First-principles data

MACE-MPA-0 (machine-learned potential) predicts that SiGe₂N₄ [Imma] has a formation energy from the elements of -0.34 eV per atom.
As measured, the (10-10) surface of GaN (P63mc) has an electron affinity of 4.06 eV ((10-10) face, scanning tunnelling spectroscopy in vacuum). LAK predicts that the (10-10) surface of wurtzite GaN [P63mc] (11.2 Å film) has a CBM depth below vacuum of 3.95 eV.
HSE06@PBE gives the (001) surface of Na₄SnS₄ [P-42₁c] (d_slab = 3.5 Å) an ionisation energy of 6.39 eV.
RPBE predicts that a neutral phosphorus vacancy (next to 3 Al and 1 In) in InAl₂P₃ [Imm2] (30-atom simulation cell) has a net spin magnetic moment per cell of 0.995 Bohr magnetons and a maximum site-projected spin moment of 0.201 Bohr magnetons.
GGA-PBEsol predicts that a (100)-cut slab of PdNiInSb (about 7 Å thick, orientation given in the ordered crystal's axes, with gallium in place of the outermost indium) has an E_vac − E_F of 4.61 eV.
PET-OMAD-S (machine-learned potential) predicts that TiVSi₄ [Amm2] has a bulk modulus B of 145 GPa.
MACE-MPA-0 (machine-learned potential) predicts that YLuHf₄Zr₂ [Pmm2] has a cell volume per atom of 24.4 Å³/atom.
WC gives L12 PrPt₃ [Pm-3m] an electronic DOS in a window of about ±0.2 eV centered on the Fermi energy of 2.011 states/eV per atom, a Fermi velocity averaged over the Fermi surface of 1.148 10⁵ m/s, a DOS spin polarization near E_F of 84.76 % and a maximum site-projected spin moment of 1.592 Bohr magnetons.
SevenNet-0 (machine-learned potential) predicts that tellurium substituting for iodine in a sheet of MgBrI (1-in-12 replacement) has a substitutional energy of 1.44 eV.
LDA gives Mn3Fe3Sb2P [P-6] (remark: doubtful: it includes the strain energy of another functional's geometry) a formation energy from the elements of 0.07 eV per atom.
In the lab, WO2 (P21/c) shows a work function of 4.95 eV. GGA-PBEsol predicts that the (110) surface of rutile-type WO₂ (d_slab = 7.0 Å) has an E_vac − E_F of 5.37 eV.
LDA predicts that the (11-20) surface of Re3N [P-6m2] (8.4 Å film) (remark: doubtful: it includes the strain energy of another functional's geometry) has a surface energy per unit area of 4.19 J/m^2.
rev-vdW-DF2 predicts that iodine substituting for tellurium (3-fold site) in rhombohedral Sb₂Te₃ [R-3m] (1-in-21 replacement) (remark: doubtful) has a substitutional energy of -0.26 eV.
In the lab, NaNbO3 (Pbcm) shows a smallest direct gap of 4.45 eV (295 K, spectroscopic ellipsometry). GGA-PBEsol predicts that NaNbO₃ [R3c] has a theoretical E_g (direct) of 2.688 eV.
r²SCAN gives HfTa₂NbC₄ [C2/m] a minimum interatomic distance of 2.217 Å.
Experimentally, BiOBr (P4/nmm) has a volume of 20.64 Å³/atom (diffraction). SevenNet-l3i5+D3(BJ) (machine-learned potential) gives matlockite-type BiOBr a cell volume per atom of 20.7 Å³/atom.
PET-OMAD-S (machine-learned potential) gives the (100) surface of ordered In₀.₂Ga₀.₈P [Imm2] (d_slab = 7.9 Å) a surface energy per unit area of 0.81 J/m^2.
TPSS predicts that NaSnSb [P6₃mc] (remark: doubtful) has a theoretical gap between the highest occupied and lowest unoccupied levels of 0.000 eV.
GGA-PBE predicts that the (010) surface of SrMgF₄ [Cmc2₁] (d_slab = 14.7 Å) has a mean NN distance of 2.071 Å, a separation of the film's two opposite outermost atomic planes of 13.22 Å and a minimum interatomic distance of 1.953 Å.
PET-OMat-S (machine-learned potential) gives the (010) surface of Ca₂GaSn [Amm2] (d_slab = 9.1 Å) a surface energy per unit area of 0.68 J/m^2.
When the (111) surface of Pd (Fm-3m) is measured, the work function is 5.67 eV ((111) face, from a review of measurements). GGA-PBE gives the (111) surface of fcc Pd (d_slab = 4.5 Å) an E_vac − E_F of 5.20 eV.
r²SCAN gives rock-salt TiC an electronic DOS in a window of about ±0.4 eV centered on the Fermi energy of 0.135 states/eV per atom.
PET-OMat-S (machine-learned potential) gives the (10-10) surface of Hf₃As₂S₃ [P-62m] (d_slab = 18.6 Å) a surface energy per unit area of 1.26 J/m^2.
HSE06@PBE predicts that BaSnO₂ [P2₁/c] has a theoretical bandgap of 2.17 eV.